Simulation summary

With PET-MAD-S 1.6 (machine-learned potential), we obtain for HfTi2Zn2Al2 in C2/m (+1.5% biaxial strain in the (001) plane) a cell volume per atom of 16.5 Å3/atom.

With OFR2, we obtain for Hg2 Pb1 Te3 in Cmc21 (remark: doubtful: it includes the strain energy of another functional's geometry) a formation energy from the elements of -0.15 eV/atom.

Calculations on C2 N3 V3 W2 in R3m with PBEsol yield a N(E) within ~0.2 eV of EF of 0.631 states/eV per atom.

In experiments on unstrained MnGa2Se4 (I-4), the ordered moment is 4.8 μB (for Mn, neutron powder diffraction at 4.2 and 3 K). Calculations on MnGa2Se4 (manganese selenogallate) in I-4 (+0.5% uniaxial strain along [001]) with HSE06 yield a maximum local spin moment of 4.493 μB, a 50th-percentile optical transition energy of 6.351 eV, an E_strain of 0.071 meV atom⁻¹ and a tension-positive uniaxial stress of 0.161 GPa.

Calculations on As4 Ir1 Rh3 Zr4 in P-43m with PBEsol yield a C44 of 74.61 GPa, a Voigt-Reuss-Hill Poisson ratio ν_VRH of 0.329, a longitudinal wave speed cL in a polycrystal of 5.360 km/s, a transverse acoustic velocity vT in polycrystalline form of 2.707 km/s and a θD from the mean sound velocity of 341.9 K.

As measured, ScP (Fm-3m) has a volume of 18.74 Å³/atom (diffraction). Calculations on ScP (scandium monophosphide) in P63/mmc (started as wurtzite) with AM05 yield a cell volume per atom of 22.5 Å3/atom.

With PBEsol, we obtain for alpha-caesium lead chloride (-3% biaxial strain in the (001) plane, other dimensions held) an average electron effective mass of 0.22 m_0.

With GLLB-SC, we obtain for S1 Se1 Si1 in P21/c a computed bandgap energy of 4.90 eV.

Calculations on Hf1 Li1 Nb1 O6 Sr1 in F-43m with SOGGA11 yield a Voigt-Reuss-Hill Poisson ratio ν_VRH of 0.266, a longitudinal wave speed cL in a polycrystal of 7.127 km/s, a transverse acoustic velocity vT in polycrystalline form of 4.022 km/s and a θD from the mean sound velocity of 563.4 K.

Calculations on Bi1 Ga1 Nb2 Rh2 in I-42d with vdW-DF2 (remark: doubtful) yield an average electron effective mass of 0.24 m_0.

With PBEsol+DMFT, we obtain for Ca1 P1 Pd1 in P63/mmc (+2% biaxial strain in the (10-10) plane, other dimensions held) a maximum long-time d-shell magnetic moment in the paramagnetic phase of 0.030 μB, a maximum instantaneous local moment of a d shell of 0.682 μB and a m*/m_band of 1.018.

Calculations on Br1 H2 I3 Y2 in P-6m2 (P3m1 order with 15% unlike pairs) with LDA (remark: doubtful: it includes the strain energy of another functional's geometry) yield a formation energy from the elements of -1.65 eV/atom.

With HSE12s, we obtain for CaPdSn in P21/c a N(E) within ~0.4 eV of EF of 0.328 states/eV per atom.

With r2SCAN, we obtain for YPt2B2C (yttrium platinum borocarbide) in I4/mmm (+2% uniaxial strain along [001], other dimensions held) an average nearest-neighbor distance ⟨dNN⟩ of 1.947 Å, a minimum distance from C to its nearest neighbors of 1.489 Å and a maximum distance from C to its first-shell neighbors of 1.489 Å.

When TaGe2 (P6222) is measured, the volume is 15.79 Å³/atom (diffraction). With HISS, we obtain for TaGe2 in I4/mmm a cell volume per atom of 15.8 Å3/atom.

Experimentally, SiC (P63mc) has an electron mass of 0.61 m_e (6H). Calculations on 6H-carborundum in P63mc with optB88-vdW yield an average electron effective mass of 0.53 m_0.